First-principles data

1. BaGaGeH in P3m1: HSE06 hybrid DFT calculated electronic band gap 0.9 eV
2. ZnAgSi3As5 in No. 1: HSE06 hybrid DFT calculated electronic band gap 1.4 eV
3. NiUO4 in Imma: r2SCAN+U calculated electronic band gap 2.0 eV
4. PbThO2(TeO3) in Cm: r2SCANh calculated electronic band gap 3.7 eV
5. Y2Ni2C in P63/mmc: r2SCAN meta-GGA calculated electronic band gap 0.0 eV
6. TlSnSbSe3 in P-1: HSE06 hybrid DFT calculated electronic band gap 0.9 eV
7. Na2ZnH4 in I-4: HSE06 hybrid DFT calculated electronic band gap 4.9 eV
8. Ba2P7Br in No. 11: r2SCAN meta-GGA calculated electronic band gap 1.9 eV
9. dithallium tritelluride in No. 71: r2SCAN+rVV10 calculated electronic band gap 0.0 eV [measured: Tl2Te3 (C2/c): band gap = 0.7 eV (single crystal, conductivity and Hall effect)]
10. lutetium oxide fluoride in No. 166: DD-r2SCANH with spin-orbit coupling calculated electronic band gap 8.6 eV
11. RbTiF5 in Imma: r2SCAN meta-GGA calculated electronic band gap 5.1 eV
12. rock-salt MgS in Fm-3m: HSE06 hybrid DFT calculated electronic band gap 3.8 eV
13. V2YLaO8 in No. 119, start: r²SCAN: GW (G₀W₀@r2SCAN) calculated electronic band gap 5.1 eV
14. MoNbLaNaO6 in No. 4: r2SCAN meta-GGA calculated electronic band gap 0.9 eV
15. HgLiNaS2 in No. 156: r2SCAN meta-GGA calculated electronic band gap 1.1 eV
16. Au2Li2Si in No. 43: r2SCAN meta-GGA calculated electronic band gap 0.0 eV